DFT results

Compound & Space group & Case & Method & Remark & Result & expt. \\
\hline
MgCd4ZnO6 & Pm & - & HSE06 hybrid DFT & - & mean interatomic distance between magnesium and its 4 nearest neighbouring atoms 1.994 Å; mean interatomic distance between cadmium and its 4 nearest neighbouring atoms 2.188 Å & - \\
lanthanum zirconium germanide (LaZrGe) & P4/nmm, no. 129 & - & DFT (PBEsol) & - & D(E) averaged from about 0.2 eV below to about 0.2 eV above E$_F$ 1.348 states/eV per atom; stiffness matrix element C11 98.96 GPa; stiffness matrix element C12 60.53 GPa; stiffness matrix element C13 48.87 GPa; stiffness matrix element C33 97.53 GPa; stiffness matrix element C44 -4.93 GPa & - \\
Ti$_2$PtAg intermetallic & P4/mmm, no. 123 & - & EAM (force field) & - & lowest zone-center optical phonon frequency (negative if imaginary) 100.6 cm-1 & - \\
In$_3$BN$_4$ & P-43m, no. 215 & - & SOGGA & - & atomic volume 12.3 A^3/atom & - \\
CaGaPO & P3m1, no. 156 & - & PBEsol+D3 & - & ΔE$_f$ -1.69 eV atom⁻¹ & - \\
LaIr2B2N & I4/mmm & - & optB88-vdW & - & D(E) averaged from about 0.2 eV below to about 0.2 eV above E$_F$ 0.172 states/eV per atom & - \\
Zr$_2$Ga intermetallic & I4/mmm, no. 139 & - & optB86b-vdW & - & ΔE$_f$ -0.38 eV atom⁻¹ & Zr2Ga (I4/mcm): formation enthalpy -160.2 kJ/mol (powder, high-temperature direct synthesis calorimetry) \\
Ba2ErPO6 & Fm-3m & - & LDA+U & - & net magnetization 0.30 Bohr magnetons per atom & - \\
magnesium cadmium mercury selenide (MgCdHg$_2$Se$_4$) & Pm, no. 6 & - & DFT (PBEsol) & - & Voigt–Reuss–Hill shear modulus 14.02 GPa; VRH-averaged elastic modulus E 38.46 GPa; ν$_H$ 0.371; longitudinal sound speed in the polycrystalline material 3.290 km/s; transverse elastic wave velocity in the polycrystal 1.488 km/s & - \\
GeAs$_2$Te$_4$ & R-3m, no. 166 & (0001) biaxial strain, ε = +2.4% & rVV10 & - & lowest zone-center optical phonon frequency (negative if imaginary) -87.80 cm-1 & - \\
LaRhPb$_3$ intermetallic & I4mm, no. 107 & - & r2SCAN meta-GGA & - & mass density 10.36 g/cm3; mean distance to the closest neighbouring atom 2.815 Å; lattice constant a 4.962 Å; c 11.24 Å; mean first-shell distance ⟨R⟩ for the Pb site 3.002 Å & - \\
magnesium lanthanum tantalum oxide (Mg$_2$LaTaO$_6$) & R-3, no. 148 & - & DFT (PBEsol) & - & stiffness matrix element C33 265.4 GPa; stiffness matrix element C44 73.33 GPa; ν$_H$ 0.284; longitudinal sound speed in the polycrystalline material 6.572 km/s; transverse elastic wave velocity in the polycrystal 3.609 km/s; Debye characteristic temperature from elastic data 512.4 K & - \\
Rh2O3(II)-type gallium oxide & - & - & r2SCAN meta-GGA & - & static relative permittivity 15.8 & Ga2O3 (C2/m): static permittivity 10.2 (approximate value) \\
ZrSn$_2$S$_2$Se$_4$ & P3m1, no. 156 & - & HSE06+D3(BJ) & without LO-TO splitting & ω$_{max}$(Γ) 339 cm-1 & - \\
MgAgInAl intermetallic & Cm, no. 8 & - & OFR2 & - & ΔE$_f$ -0.05 eV atom⁻¹ & - \\
Mg$_5$S$_2$Te$_3$ & I-4m2, no. 119 & - & r2SCAN meta-GGA & doubtful & directionally averaged hole effective mass (harmonic mean) 0.617 m0 & - \\
PdNiCuIn intermetallic & I-4m2, no. 119 & - & HSE06 hybrid DFT & - & atomic volume 14.3 A^3/atom & - \\
Cd2Zn3S2Se3 & Imm2 & -2.25% uniaxial strain along [010] & r2SCAN meta-GGA & - & longest S–X distance (X = first-shell neighbor) 2.532 Å; ⟨ε$_⊥$⟩ 0.696 % & - \\
PbSe$_2$ (lead diselenide) & I4/mcm, no. 140 & - & DFT (PBEsol) & - & lowest zone-center optical phonon frequency (negative if imaginary) -47.66 cm-1 & - \\
RbLi5Bi2 & P3m1 & - & DFT (PBEsol) & - & lowest zone-center optical phonon frequency (negative if imaginary) 26.97 cm-1 & - \\
Zr6PtSb2 & P-62m & +3.6% biaxial strain in the (11-20) plane & r2SCAN meta-GGA & - & lowest zone-center optical phonon frequency (negative if imaginary) 86.97 cm-1 & - \\
RbTaO$_3$ (rubidium tantalate) & Cmmm, no. 65 & - & B3LYP & - & calculated lowest direct bandgap 4.556 eV & - \\
infinite-layer SrCuO$_2$ & P4/mmm, no. 123 & - & PBEsol+D4 & - & lowest zone-center optical phonon frequency (negative if imaginary) 150.3 cm-1 & - \\
CsKScBiSe$_4$ & P2/m, no. 10 & - & r²SCAN+D3(BJ) & - & lowest zone-center optical phonon frequency (negative if imaginary) 44.93 cm-1; average high-frequency dielectric constant 6.935; n$_∞$ (orientational average) 2.634 & - \\